Calculated properties

compound, space group, system, experiment, functional, remark, result
Pd2CoIn, "P4/mmm, tetragonal", -, -, MACE-MPA-0 (machine-learned potential), -, V/N 15.7 Å^3/atom
ordered MgZr0.5Ti0.5O3, "R3, rhombohedral", "(11-20) biaxial strain, ε = +3%", -, HSE06+BSE, -, 50th-percentile optical transition energy 7.674 eV
CS2, P42/mnm, at 1.5 GPa, -, rVV10, -, CBM effective mass 0.85 m₀
Sc3Co2Ga, "P4/mmm, tetragonal", non-spin-polarized, -, WC, doubtful: it includes the strain energy of another functional's geometry, total energy with respect to the ferromagnetically initialised solution 5.99 meV per Co atom
CaAgSb, Pnma, +0.5% biaxial strain in the (001) plane, "CaAgSb (Pnma): a = 7.708, b = 4.59, c = 8.393 Å (diffraction, on the paper's own axes)", HSE06, -, a-axis lattice constant 7.765 Å; b-axis lattice constant 4.625 Å; length of lattice vector c 8.463 Å; ρ_calc 5.894 g/cc; mean distance to the closest neighbouring atom 2.978 Å; shortest Sb–neighbor distance in the first coordination shell 2.870 Å
MnFe8Co3Ni4, "P4mm, tetragonal", -, -, PBEsol, doubtful, total magnetic moment per atom 1.43 μ_B/atom
LaPtAlGe, Cmcm, -2% uniaxial strain along [010], -, MACE-MPA-0 (machine-learned potential), -, V/N 21.3 Å^3/atom
CCl3F3Ge, "C2/m, monoclinic", +1% [100] uniaxial strain, -, DD-r2SCANH, -, computed band gap 9.31 eV
PdNi3, "Imm2, orthorhombic", non-spin-polarized, -, r2SCAN, -, electronic density of states near the Fermi level (within about 0.4 eV) 2.365 states/eV per atom
Ta2VSiC4, P3m1, -, -, r2SCAN, -, ρ_calc 8.072 g/cc; mean distance to the closest neighbouring atom 1.969 Å; a-axis lattice constant 3.260 Å; length of lattice vector c 10.93 Å; mean distance between the vanadium site and the 4 closest atoms 1.979 Å
RbPbBi, "P6_3mc, hexagonal", "(11-20) biaxial strain, ε = +2%", -, N12, doubtful: the gap is so narrow that the bands may be crossed or inverted, computed smallest direct gap 0.365 eV
tetragonal CaTiO3, -, +0.8% [100] uniaxial strain, -, HSE06, doubtful, CBM effective mass 0.77 m₀
Fe2InO, "I4_1/amd, tetragonal", -, -, CHGNet 0.3.0 (machine-learned potential), not the ground state, V/N 17.3 Å^3/atom
LaLuO3, "Pnma, orthorhombic", -, "optical gap 5.6 eV (at an unstated temperature, on a single crystal)", HSE06@PBE, doubtful: a single step from semilocal orbitals may not be sound here, computed smallest direct gap 7.502 eV
Ag5Au3, P2/m, -, -, HSE03, -, electronic density of states near the Fermi level (within about 0.2 eV) 0.221 states/eV per atom
VOCl, -, freestanding sheet, -, r2SCAN, -, ionization energy 5.78 eV
TiHf2VO8, "C222, orthorhombic", -, -, SOGGA11, doubtful: it includes the strain energy of another functional's geometry, E_f -2.77 eV atom⁻¹
Ni3Te4, "R-3m, rhombohedral", -, -, PBEsol+DMFT, -, highest long-lived on-site d-electron moment in the paramagnetic (PM) phase 0.145 Bohr magnetons; maximum short-time (τ = 0) d-shell moment 1.010 Bohr magnetons; effective mass enhancement 1.297
Gd2S3-type Y2O3, "Pnma, orthorhombic", -2% [010] uniaxial strain, "unstrained Y2O3 (bixbyite, Ia-3): band gap 5.5 eV", HSE06, -, computed band gap 4.31 eV
In2AsPO6, R3m, -, -, r2SCAN+rVV10, doubtful: it includes the strain energy of another functional's geometry, E_f -1.69 eV atom⁻¹
YS, "Fm-3m, cubic", fixed LaS cell, -, LDA, -, electronic density of states near the Fermi level (within about 0.2 eV) 0.564 states/eV per atom; average v_F 7.293 10⁵ m/s
WMnFeZn, "F-43m, cubic", -, -, WC, -, V/N 12.3 Å^3/atom
ordered Hg0.25Zn0.75S, "P3m1, trigonal", "(0001) in-plane biaxial strain of +2%, no out-of-plane cell relaxation", -, CHGNet 0.3.0 (machine-learned potential), -, E_strain 6.997 meV atom⁻¹; avg. in-plane stress (+ = tension) 2.625 GPa
paramelaconite (Cu4O3), -, -, -, MS-B86bl, doubtful: it includes the strain energy of another functional's geometry, E_f -0.38 eV atom⁻¹
Ir5Pd, "P4/mmm, tetragonal", -, -, HISS, -, electronic density of states near the Fermi level (within about 0.2 eV) 0.684 states/eV per atom
Fe4PdPtB4, "P4/m, tetragonal", FM, -, HISS, -, total magnetic moment per atom 1.16 μ_B/atom
MgLa2HfO6, "R3, rhombohedral", -, -, r2SCAN, -, threshold energy for strong absorption (10 per micrometer) 5.348 eV; reflectance at 589 nm 13.21 %; 589 nm refractive index 2.142; extinction coefficient k at 589 nm 0.000; 193 nm refractive index 2.474; extinction coefficient k at 193 nm 0.934
C26H12Br4FeO2S12, "C2/c, monoclinic", "(001) biaxial strain, ε = -1%", -, LDA, -, total magnetic moment per atom 0.09 μ_B/atom
AuCl3, P21/c, at 8 GPa, "AuCl3 (P21/c): a = 6.57, b = 11.04, c = 6.44 Å (X-ray cell quoted from Acta Cryst. 11, on the paper's own axes); AuCl3 (P21/c) at ambient pressure: density 4.7 g/cm³", r2SCAN+D3(BJ), -, a-axis lattice constant 5.813 Å; b-axis lattice constant 10.07 Å; length of lattice vector c 5.757 Å; ρ_calc 6.248 g/cc; mean distance to the closest neighbouring atom 2.271 Å; shortest Au–neighbor distance in the first coordination shell 2.253 Å
Lu4AsSb2Bi, "P2/m, monoclinic", -, -, PBEsol, -, mean distance between the lutetium site and the 6 closest atoms 2.969 Å
Zr3Pt2NiGe3, "P3m1, trigonal", "(11-20) biaxial strain, ε = -1%", -, PBEsol, doubtful, CBM effective mass 1.18 m₀
ordered CdS0.5Se0.25Te0.25, "P3m1, trigonal", -, -, LDA, -, E_f -0.53 eV atom⁻¹